| formula | space group | system | method | remark | ΔE_f [eV per atom] | lab value |
|---|---|---|---|---|---|---|
| Li2CdSiS4 | I-42m | - | GGA-PBEsol | - | -0.99 | - |
| Al6N3P2As | Pmm2 | - | HSE06 | doubtful: it includes the strain energy of another functional's geometry | -0.50 | - |
| Ag2SnGeSi2P6 | P1 | ordered P1 structure with 43% unlike-atom pairs | PET-MAD-S 1.6 (machine-learned potential) | - | -0.07 | - |
| Ti3NbSe8 | P-3m1 | - | HSE06 | doubtful: it includes the strain energy of another functional's geometry | -1.18 | - |
| BeZnSn2As4 | I-42m | - | MACE-MPA-0 (machine-learned potential) | - | -0.18 | - |
| Mo2Co5NiAl4 | I4/mmm | - | PET-OMat-S (machine-learned potential) | - | -0.39 | - |
| Ti4CrNi3 | P4/mmm | - | PET-OMat-S (machine-learned potential) | - | -0.29 | - |
| Sc5Ga3 | P4/mmm | - | TM | doubtful: it includes the strain energy of another functional's geometry | -0.50 | Sc5Ga3 (P63/mcm): formation enthalpy -475 kJ/mol (give or take 0.021, by high-temperature direct synthesis calorimetry) |
| Fe4PtMn4 | I4/mmm | - | GGA-PBEsol | - | -0.01 | - |
| ε-Ag3Sn | Pmmn | - | GGA-PBEsol | - | -0.06 | formation enthalpy -16.8 kJ/mol (298 K) |
| V2TiReS8 | Amm2 | - | BEEF-vdW | doubtful: it includes the strain energy of another functional's geometry | -0.90 | - |
| Al2TaC2 | C2/c | - | r2SCAN+D3(BJ)-ATM | - | -0.04 | - |
| CaFeSn2 | Cmcm | - | PET-OMat-S (machine-learned potential) | - | -0.17 | - |
| RuCo3Al4 | P4/mmm | - | MS-B86bl | - | -0.65 | - |
| Ta4TiNbFe2 | P4/mmm | - | LDA | doubtful: it includes the strain energy of another functional's geometry | -0.10 | - |
| Cu2ZnSi2 | C2/m | - | HSE06 | - | 0.12 | - |